Simulation summary

[DFT-HSE06] Ru1 V2 in P-3m1, on the lattice of Ta2Ru: calculated energy band gap = 0.0 eV
[SCAN] Cs3AgAuI in I4/mmm: calculated energy band gap = 1.3 eV
[DFT-HSE06] Al1 Ga3 N3 Sb1 in Amm2: calculated energy band gap = 0.0 eV
[DFT-HSE06] AgCuMgSiTe4 in I-4, on the lattice of AgCuCdSiTe4: calculated energy band gap = 1.5 eV
[HSE06+D3(BJ)] S1 Se5 Te2 W4 in P1: calculated energy band gap = 1.1 eV
[SCAN] Al1 Co1 Ir1 Zr1 in F-43m, +2.4% biaxial strain in the (001) plane: calculated energy band gap = 0.0 eV
[SCAN] Al1 Ga2 In1 O6 in Cm: calculated energy band gap = 2.9 eV
[HSE06+D3(BJ)] Mo2SSeTe2 in P3m1: calculated energy band gap = 0.5 eV
[PBEsol+D3(BJ)] Au2 P2 S1 Se3 in P1: calculated energy band gap = 0.0 eV
[DFT-HSE06] As1 Ba1 Fe2 P1 in I4mm, +1.5% uniaxial strain along [100], other dimensions held: calculated energy band gap = 0.0 eV
[revPBE0] Ag2Li2SrP2 in R-3m: calculated energy band gap = 1.7 eV
[HISS] A15 V3Pt, -1.5% uniaxial strain along [110]: calculated energy band gap = 0.0 eV [observed: unstrained V3Pt (Pm-3n): band gap = 0 eV (a metal, no gap)]
[BLYP] O6 S1 Sb2 in C2/c, -2.25% biaxial strain in the (010) plane, other dimensions held: calculated energy band gap = 3.2 eV
[DFT-r2SCAN] Al3 B1 Sb4 in R3m: calculated energy band gap = 0.0 eV
[DFT-HSE06] MgPb2Sn2Se5 in R3m: calculated energy band gap = 0.3 eV
[HISS] In4N3As in P3m1, -3.6% uniaxial strain along [0001]: calculated energy band gap = 0.0 eV